DFT results

Formula  Symmetry  System  Functional  Remark  Result  lab value
BaVNiP2  I-4m2  +0.8% biaxial strain in the (110) plane  optB88-vdW  -  magnetic moment 0.19 Bohr magnetons per atom  -
InGaN2  Pmn21  -  r2SCAN+SOC  -  volume 13.3 Å3/atom  -
LuCuCd  P63/mmc  -  optB88-vdW  -  N(E) within ~0.2 eV of EF 0.649 states/eV per atom  -
YTiBr₆  R3, #146  -  BEEF-vdW  -  ΔEf -1.75 eV/atom  -
ZrNi₂P₂  I4/mmm, #139  -  optB86b-vdW  -  volume 13.0 Å3/atom  -
Mo (molybdenum)  Im-3m, #229  uniaxial [110] strain of -0.5%  DFT-r2SCAN  -  volume 15.6 Å3/atom  unstrained Mo (Im-3m): volume = 15.59 Å³/atom (diffraction)
Mg₃STe₂  P-3m1, #164  under biaxial strain of +2% in the (10-10) plane, other dimensions fixed  DD-r2SCANH  -  calculated direct gap Eg,dir 2.380 eV  -
LaLiAuAg  R3m, #160  -  DFT-HSE06  -  ΔEf -0.38 eV/atom  -
BaAl₂C₂  P-3m1, #164  same cell size and shape as SrAl₂C₂  DFT-HSE06  doubtful  calculated bandgap energy 0.23 eV  -
IrRhCdPb  F-43m, #216  -  rSCAN  -  ΔEf 0.08 eV/atom  -
CdMg₃ZnS₂Te₃  Cm, #8  under biaxial strain of -2.4% in the (001) plane  HISS  -  calculated bandgap energy 2.44 eV  -
Pb₂HgSnS₄  Pmm2, #25  -  DFT-r2SCAN  -  density 7.245 g cm⁻³; nearest-neighbor distance averaged over all atoms 2.834 angstrom; a 4.092 angstrom; b 5.877 angstrom; length of lattice vector c 8.215 angstrom; mean bond length between the Hg site and its 6 nearest neighbours 2.848 angstrom  -
Ge₂SiN₄  Fd-3m, #227  under biaxial strain of +3% in the (111) plane, other dimensions fixed  DFT-r2SCAN  -  calculated bandgap energy 1.84 eV  -
Cd3AsBr2Cl  Pm  -  DFT-PBEsol  -  frequency of the lowest Γ-point optical mode (negative values denote imaginary frequencies) 25.32 cm-1  -
Nb5Fe  Cmmm  -  DFT-r2SCAN  -  N(E) within ~0.2 eV of EF 0.717 states/eV per atom  -
Tb2B  R-3m  -  SevenNet-l3i5 (machine-learned potential)  doubtful: it relaxed to a cell whose proportions differ from the given one's by over 8%  C44 12.63 GPa; Poisson's ratio (Voigt–Reuss–Hill average) 0.354; vL (polycrystal) 2.539 km s⁻¹; polycrystalline transverse sound velocity 1.207 km s⁻¹; Debye temperature from elastic wave velocities 138.2 K  -
ZnTe (zinc telluride)  P6₄22, #181  under biaxial strain of +2.4% in the (11-20) plane  SevenNet-0+D3(BJ) (machine-learned potential)  -  volume 25.9 Å3/atom  unstrained ZnTe (F-43m): volume = 28.08 Å³/atom (diffraction)
Ti₂V₃Cr  R-3m, #166  -  DFT-HSE06  -  ΔEf 0.18 eV/atom  -
HgPb₃S₃Se  Pmmm, #47  -  DFT-HSE06  without LO-TO splitting  maximum zone-center phonon frequency (no LO-TO splitting) 202 cm-1  -
GaCuO₂  C2/m, #12  -  DFT-PBEsol  doubtful: it relaxed to a cell whose proportions differ from the given one's by over 8%  bulk modulus B 167 GPa  GaCuO2 (delafossite, R-3m): bulk modulus = 202 GPa (powder)
Cs₂NaTaTe₂Se₂  C2, #5  -  TM  -  ΔEf -0.94 eV/atom  -
Zr₄AuInN₂  P-6m2, #187  -  DFT-HSE06  -  volume 16.9 Å3/atom  -
Cr₄Ni  Fmmm, #69  -  DFT-HSE06  -  N(E) within ~0.4 eV of EF 0.587 states/eV per atom  -
NaCrTiS₄  Cm, #8  at 10 GPa  LAK  -  maximum atom-resolved spin moment 2.871 μB  -
B₃As₂Sb  Imm2, #44  under biaxial strain of +1.2% in the (010) plane  DFT-r2SCAN  -  distance from B to its farthest first-shell neighbor 2.280 angstrom; lattice strain Δd/d0 of the (010) planes -0.317 %  -
Li₄Cu  I4/mmm, #139  -  DFT-HSE06  without LO-TO splitting  maximum zone-center phonon frequency (no LO-TO splitting) 329 cm-1  -
NbB₃  R-3m, #166  -  MACE-MPA-0 (machine-learned potential)  -  ΔEf -0.43 eV/atom  -
InGaO₃  Cmc2₁, #36  uniaxial [100] strain of -1.5%  r2SCAN+D3(BJ)  -  volume 12.3 Å3/atom  unstrained InGaO3 (P63/mmc): volume = 11.42 Å³/atom (diffraction)
TiNbAlC  P-3m1, #164  -  optB86b-vdW  -  ΔEf -0.66 eV/atom  -
LiZrSe₂  P-3m1, #164  uniaxial [0001] strain of +1.5%  DFT (LDA)  -  N(E) within ~0.2 eV of EF 0.378 states/eV per atom; mean carrier speed at the Fermi energy 5.514 10⁵ m/s; energy relative to the unstrained structure 0.957 meV atom⁻¹; applied uniaxial stress (σ > 0 for tension) 1.288 GPa  -
Cu₄AlGaS₆  Cm, #8  under biaxial strain of -1.2% in the (001) plane  PET-OMAD-S (machine-learned potential)  -  volume 17.5 Å3/atom  -
Mg₂BeS₃  Cc, #9  [010]–[001] shear strain: +3%  DFT-PBEsol  without LO-TO splitting  maximum zone-center phonon frequency (no LO-TO splitting) 525 cm-1  -